- skippenite (Bi$_2$TeSe$_2$) (space group R-3m): HSE06 hybrid DFT computed band gap E$_g$ 1.19 eV; vs lab value: Bi2TeSe2 (alloy, R-3m): band gap = 0.25 eV (ARPES at 10-80 K)
- monoclinic KAsSe$_2$ (space group Cc): HSE06 hybrid DFT computed band gap E$_g$ 2.35 eV
- pyroxene-type BiGaO$_3$: G0W0 with spin-orbit coupling computed band gap E$_g$ 3.34 eV
- monoclinic Mg$_4$ZnAl$_3$Cr$_4$S$_{16}$ (space group P2/m): HSE06 hybrid DFT computed band gap E$_g$ 0.00 eV
- cubic NaPrTe$_2$ (space group Fd-3m): HSE06 hybrid DFT (remark: 4f levels left out) computed band gap E$_g$ 1.63 eV
- orthorhombic MnHf$_7$Zr$_8$O$_{32}$ (space group Fmm2): HSE06 hybrid DFT computed band gap E$_g$ 3.56 eV
- orthorhombic Ca$_{23}$Ge$_4$VO$_{32}$ (space group Cmmm): HSE06 hybrid DFT computed band gap E$_g$ 2.04 eV
- MgV2O6 (space group C2/m): HSEsol computed band gap E$_g$ 4.33 eV
- ε1-Cu$_3$Ge (space group Pmmn): DFT (PBEsol) computed band gap E$_g$ 0.00 eV
- orthorhombic Cs$_2$ZnZrSe$_4$ (space group Fddd): HSE06 hybrid DFT computed band gap E$_g$ 3.45 eV
- triclinic Cs$_{20}$CBi$_{16}$ (space group P1), ISPIN = 1: r²SCAN+rVV10 computed band gap E$_g$ 0.00 eV
- tetragonal DyNbO$_4$ (space group I4$_1$/a): HSE06 hybrid DFT (remark: 4f levels left out) computed band gap E$_g$ 5.45 eV; vs lab value: DyNbO4 (monoclinic fergusonite, C2/c): band gap = 4.9 eV (powder, 300 K, diffuse reflectance)
- Zr8Mo15O60(SO4) (space group Cm): HSE06 hybrid DFT computed band gap E$_g$ 4.44 eV
- monoclinic RhSbAs (space group P2$_1$/c): HSE06 hybrid DFT computed band gap E$_g$ 0.59 eV; vs lab value: band gap = 0.4 eV (ceramic, 300 to 500 K, thermal gap, approximate, resistivity vs temperature)
- monoclinic Cu$_{13}$Ge$_2$ (space group C2/m): r2SCAN meta-GGA computed band gap E$_g$ 0.00 eV
- tetragonal SrLa$_2$Sc$_2$O$_7$ (space group I4/mmm): DD-r²SCANH with spin-orbit coupling computed band gap E$_g$ 5.80 eV
- cubic CaSnF$_6$ (space group Fm-3m): HSE06 hybrid DFT computed band gap E$_g$ 8.13 eV
- tetragonal Cu$_{16}$Fe$_7$PdSn$_8$Se$_{32}$ (space group I-42m): HSE06 hybrid DFT computed band gap E$_g$ 0.32 eV
- rhombohedral Bi$_3$ScS$_6$ (space group R-3): HSE06 with spin-orbit coupling computed band gap E$_g$ 1.77 eV
- InGaAl2O6 (space group #15): HSE06 hybrid DFT computed band gap E$_g$ 3.60 eV
- triclinic Sr$_{16}$Cu$_7$FeO$_{28}$ (space group P1): HSE06 hybrid DFT computed band gap E$_g$ 1.96 eV
- In2Si2O7 (space group C2/m): HSE06 hybrid DFT computed band gap E$_g$ 4.71 eV
- tetragonal Ru$_2$Pt (space group I4/mmm): r2SCAN meta-GGA computed band gap E$_g$ 0.00 eV
- orthorhombic BaCu$_2$Ga$_3$ (space group Cmcm): r2SCAN meta-GGA computed band gap E$_g$ 0.00 eV